Compound & Symmetry & Case & Theory & Remark & Result & experiment \\
\hline
CaMnReO8 & Cm & - & r²SCAN+D3(BJ) & - & crystallographic density D$_{x}$ 4.140 g/cm3; average nearest-neighbor distance 1.715 Å; mean interatomic distance between manganese and its 4 nearest neighbouring atoms 1.592 Å; mean interatomic distance between rhenium and its 4 nearest neighbouring atoms 1.726 Å & - \\
Fr$_{2}$WF$_{6}$ & Fm$\bar{3}$m & neutral interstitial Fr, 36-atom host supercell & r2SCAN meta-GGA & doubtful: the average over energy may be far from the value at the Fermi level itself, and can even change the other way & N(E) within ~0.4 eV of E$_{F}$ 0.907 states/eV per atom & - \\
Sb$_{5}$Se$_{5}$S$_{2}$(100) surface & C2/m & 19.7 Å thick film & r2SCAN meta-GGA & doubtful: it includes the strain energy of another functional's geometry & specific surface energy 0.26 J m-2 & - \\
Al$_{5}$S$_{8}$ & F$\bar{4}$3m & - & MVS & - & N(E) within ~0.4 eV of E$_{F}$ 0.405 states/eV per atom & - \\
PdAgO$_{2}$ & C2/m & - & r2SCAN meta-GGA & - & unit-cell parameter a 13.08 Å; b 3.031 Å; c lattice constant 6.172 Å & - \\
wurtzite InSb & P63mc & - & r2SCAN meta-GGA & - & unit-cell parameter a 4.624 Å; c lattice constant 7.612 Å & InSb (P63mc): a = 4.571, c = 7.522 Å (nanostructure, X-ray diffraction) \\
RbTlAu$_{2}$I$_{4}$(010) surface & I222 & 4.3 Å thick film & SCAN+rVV10 & doubtful: it includes the strain energy of another functional's geometry & specific surface energy 0.18 J m-2 & - \\
GaB4P5 & R3m & neutral Li interstitial, 30-atom cell & DFT (PBEsol) & doubtful: it relaxed to a cell whose proportions differ from the given one's by over 8% & N(E) within ~0.4 eV of E$_{F}$ 0.155 states/eV per atom & - \\
PbZrO$_{3}$ & Imma & neutral Pb on the Zr site, 30-atom simulation cell, with respect to the elemental phases & HSE06 hybrid DFT & - & energy of formation 8.57 eV & - \\
InGa$_{3}$Al$_{2}$As$_{6}$ & C2 & Zn-for-Ga substitution (site 1 of 2), 1 in every 12 substituted & HSE06 hybrid DFT & doubtful: it includes the strain energy of another functional's geometry & ΔE$_{sub}$ 1.12 eV & - \\
MgPtPdAg & Pmmm & neutral Mg on the Pd site, 32-atom simulation cell, with respect to the elemental phases & r2SCAN meta-GGA & - & energy of formation -0.59 eV & - \\
Co$_{3}$Zn & P4/mmm & - & SOGGA & - & C$_{12}$ 102.2 GPa; C$_{13}$ 173.8 GPa; C$_{33}$ 244.2 GPa; C$_{44}$ 143.0 GPa; maximum site-projected spin moment 1.604 μB; ν (Hill average) 0.307 & - \\